G₀W₀@r2SCAN predicts that AlSiCN (space group P3m1, trigonal) (start: r²SCAN) has a minimum direct band gap Eg (G0W0 on r2SCAN) of 5.87 eV and a difference between the direct and fundamental band gaps (G0W0 from r2SCAN) of 0.94 eV.
r2SCAN+rVV10 gives the (110) surface of PtSc2Si (space group Amm2, orthorhombic) a work function of 4.09 eV.
a fit to the RPA's screening (on r2SCAN's bands) predicts that MgGeP2 (space group I-42d) has an inverse screening radius of 1.19 Å⁻¹.
r2SCAN+D4 gives AsSe2 (space group C2/m, monoclinic) a G of 16 GPa and a Young's modulus of elasticity of 41 GPa.
HSE06+D3 predicts that Mo2TeSe3 (space group P3m1) has a calculated min. direct gap of 1.60 eV, a calculated Eg^SOC of 0.92 eV, a density ρ of 7.78 g/cm³ and an energy relative to the most stable decomposition products of 19 meV per atom. Experimentally, Mo2TeSe3 (alloy, P63/mmc) has an optical gap of 1.42 eV (1 layer, photoluminescence peak).
r2SCAN gives the (20-1) surface of Sr3Zr4Ge(AsO4)8 (space group Cm) a surface energy σ of 0.43 J/m2.
r2SCAN gives the (31-3) surface of AlIn3N4 (space group Cm, monoclinic) a surface energy σ of 1.57 J/m2.
r2SCAN+rVV10 predicts that a neutral Te monovacancy in CdAg2SiTe4 (space group I-42m, tetragonal) (Te-rich) has a formation enthalpy of 1.83 eV.